Simulation summary

## InGaTe2 (P-6m2)
SevenNet-l3i5+D3(BJ) (machine-learned potential) results
bulk modulus K: 27 GPa

## Pd2Ni6GeSi3 (Pm, monoclinic)
SevenNet-l3i5 (machine-learned potential) results
bulk modulus K: 151 GPa

## CoNiAl2 (Fm-3m)
MACE-MPA-0 (machine-learned potential) results
bulk modulus K: 177 GPa

## CsSnI2Br (Imma, orthorhombic), Imma ordered phase
SevenNet-0+D3(BJ) (machine-learned potential) results
bulk modulus K: 18 GPa

## Lu2ScAlO6 (P4/mmm, tetragonal)
MACE-MPA-0 (machine-learned potential) results
bulk modulus K: 183 GPa

## Cs2RbI3 (I4/mmm)
SevenNet-l3i5 (machine-learned potential) results
bulk modulus K: 8 GPa

## HfMoN2 (P-6m2)
WC results
bulk modulus K: 258 GPa

## rock salt scandium nitride (Fm-3m, cubic)
PBE results
bulk modulus K: 199 GPa
measured: bulk modulus = 221 GPa (powder, synchrotron XRD in a diamond anvil cell to 53.9 GPa)

## Cu2In2S3Se (C2, monoclinic)
PBEsol results
bulk modulus K: 72 GPa

## ZrGeSi2O8 (P1, triclinic)
MACE-MPA-0+D3(BJ) (machine-learned potential) results
bulk modulus K: 12 GPa

## C11b niobium disilicide
PBEsol results
bulk modulus K: 184 GPa
measured: NbSi2 (P6222): bulk modulus = 191.5 GPa (single crystal, resonant ultrasound spectroscopy)

## perovskite-type Mn4C
PET-OMat-S (machine-learned potential) results
bulk modulus K: 226 GPa

## Ga2AlNAs2 (I-4m2, tetragonal)
PET-OMAD-S (machine-learned potential) results
bulk modulus K: 89 GPa

## Sn2Ge5C (P3m1, trigonal)
MACE-MPA-0 (machine-learned potential) results
bulk modulus K: 64 GPa

## face-centered cubic platinum
rSCAN results
bulk modulus K: 272 GPa
measured: bulk modulus = 277 GPa (equation of state from compression to 100 GPa)

## InAlO3 (R3m)
LDA results
bulk modulus K: 206 GPa

## Ga3Al2As4Sb (R3m)
PET-OMat-S (machine-learned potential) results
bulk modulus K: 59 GPa

## alpha-MoB2 (P6/mmm)
PET-MAD-S 1.6 (machine-learned potential) results
bulk modulus K: 219 GPa
measured: bulk modulus = 317 GPa (powder, synchrotron XRD in a diamond anvil cell to 32.1 GPa)

## Zn3Hg3S3TeSe2 (P31m, trigonal)
PET-OMAD-S (machine-learned potential) results
bulk modulus K: 57 GPa

## FeCoPtNi (Pmmm, orthorhombic)
PET-OMat-S (machine-learned potential) results
bulk modulus K: 179 GPa

## InN (F-43m)
LDA results
bulk modulus K: 137 GPa
measured: InN (wurtzite, P63mc): bulk modulus = 126 GPa

## NiAg (P-6m2, hexagonal)
PET-OMat-S (machine-learned potential) results
bulk modulus K: 129 GPa

## MgNiTi4O8 (F-43m, cubic)
PET-OMat-S (machine-learned potential) results
bulk modulus K: 153 GPa

## Ga3AlN4 (P3m1)
PET-OMAD-S+D3(BJ) (machine-learned potential) results
bulk modulus K: 193 GPa